* KIrTe2 in P-3m1: GAM volume 29.6 Å³ per atom
* Pt<sub>5</sub>NiAu<sub>4</sub> in P4/mmm: MACE-MPA-0 (machine-learned potential) volume 16.1 Å³ per atom
* phase III Na<sub>2</sub>SO<sub>4</sub>: AM05 volume 12.7 Å³ per atom; vs experiment: volume = 12.57 Å³/atom (diffraction)
* YbHg<sub>2</sub>P<sub>2</sub> in P-3m1: mBEEF volume 22.3 Å³ per atom
* Ca<sub>2</sub>ZnO<sub>3</sub> in P-3m1: HSE06 volume 12.4 Å³ per atom
* ordered Ta<sub>0.75</sub>Nb<sub>0.25</sub> in Cmcm: r2SCAN volume 18.1 Å³ per atom
* Na<sub>2</sub>PtC<sub>6</sub>N<sub>6</sub> in P-31m, +1% (0001) biaxial strain: HSE06 volume 17.6 Å³ per atom
* CoAgInBi in Pmn21, -1.5% uniaxial strain along [100]: r2SCAN volume 20.4 Å³ per atom
* PdPt2Si4 in R-3m, -1.6% biaxial strain in the (0001) plane: PBEsol volume 15.4 Å³ per atom
* LuCuP<sub>2</sub> in P4/nmm: PBEsol volume 15.5 Å³ per atom
* Na<sub>4</sub>CaBi<sub>2</sub> in R-3m: PET-MAD-S 1.6 (machine-learned potential) volume 30.0 Å³ per atom
* Sc<sub>3</sub>C<sub>2</sub>Ge in P6<sub>3</sub>/mmc, -0.75% (11-20) biaxial strain: PBEsol volume 15.0 Å³ per atom